Calculated properties

Within HSE06 hybrid DFT, the Rh2O3(II)-type ferric oxide(1 0 0) surface in Pbcn (10.3 Å film) is found to have a largest spin moment on one atom of 4.178 μB.

Within HSE12s, the Ti2TaO6(11-20) surface in P-31m (7.4 Å film) (remark: doubtful: the run may have ended in a false, metastable or unconverged electronic or spin state) is found to have a largest spin moment on one atom of 0.797 μB.

the CrNaSe2(11-20) surface in R3m (3.7 Å film) was studied in DFT (PBEsol), where its largest spin moment on one atom equals 2.845 μB.

Within PBEsol+U, the CrMgRbF6(11-20) surface in P312 (10.5 Å film) is found to have a largest spin moment on one atom of 2.816 μB.

The (001) surface of wolframite-type NiMoO4 in P2/c (9.7 Å film) was studied in HSE06 hybrid DFT (remark: not the ground state), where its largest spin moment on one atom equals 1.703 μB.

the AuPd2Fe(1 1 0) surface in P4/mmm (3.9 Å film) was studied in HSE06 hybrid DFT (remark: doubtful: the run may have ended in a false, metastable or unconverged electronic or spin state), where its largest spin moment on one atom equals 3.501 μB.

TlGdSe2 in R-3m was studied in HLE17 (remark: doubtful), where its largest spin moment on one atom equals 6.544 μB.

A 2D form of Pt2SnV2Se10 in Cm (1 layer) was studied in HSE06+D3(BJ), where its largest spin moment on one atom equals 1.579 μB.

A sheet of 1T-CrTe2 in P-3m1 (2 layers) was studied in HSE06 hybrid DFT, where its largest spin moment on one atom equals 3.197 μB.

Within PBEsol+SOC, MnNaCs2H6 in P-3m1 is found to have a largest spin moment on one atom of 2.079 μB and a largest orbital moment on one atom, in size of 0.013 μB.

the MnIn2TeO8(0 1 0) surface in Cmmm (10.4 Å film) was studied in DFT (PBEsol), where its largest spin moment on one atom equals 2.521 μB.

Within r2SCAN+rVV10, MgMn2P2O8F2 in P1 is found to have a largest spin moment on one atom of 3.747 μB.

CuCeOS in P4/nmm was studied in vdW-DF2, where its largest spin moment on one atom equals 0.907 μB.

Within DFT-LDA, the PtCuF6(10-10) surface in R-3 (5.8 Å film) is found to have a largest spin moment on one atom of 0.779 μB.

Within DFT (PBEsol), the GaNiO3(1 0 0) surface in R-3 (8.2 Å film) is found to have a largest spin moment on one atom of 0.762 μB.

Within HSE06 hybrid DFT, the Cr3Zn2O8(1 0 0) surface in C2/m (9.5 Å film) is found to have a largest spin moment on one atom of 1.827 μB.

Within MVS, a neutral Li vacancy (next to 4 Li and 4 Mg) in Li2MgSi in F-43m (64-atom cell) is found to have a largest spin moment on one atom of 0.025 μB.

rock-salt neptunium monotelluride was studied in HSE12s (remark: doubtful: the run may have ended in a false, metastable or unconverged electronic or spin state), where its largest spin moment on one atom equals 3.722 μB.

The (010) surface of Mg5VO6 in C2/m (4.5 Å film) was studied in LDA+U, where its largest spin moment on one atom equals 1.843 μB.

the Cr2Zr2HfN5(0 0 1) surface in C2/m (9.8 Å film) was studied in r2SCAN meta-GGA (remark: doubtful: the result may have an error that comes from the set-up or the analysis), where its largest spin moment on one atom equals 2.939 μB.

CrCuBaTe3 in P2_1/m was studied in DFT-LDA, where its largest spin moment on one atom equals 3.157 μB.

Ni2BaP2O8 in R-3 was studied in GAM, where its largest spin moment on one atom equals 1.570 μB. When Ni2BaP2O8 (R-3) is measured, the ordered moment is 2 μB (for Ni, 4.2 K, neutron diffraction).

Substitutional arsenic on the sulfur site (As_S) (6-fold site) in InCuSrS3 in Cmcm (1 in 18) was studied in r2SCAN meta-GGA, where its largest spin moment on one atom equals 0.154 μB.

Within r2SCAN+rVV10, MnZn2PN4 in Fmm2 is found to have a largest spin moment on one atom of 3.451 μB.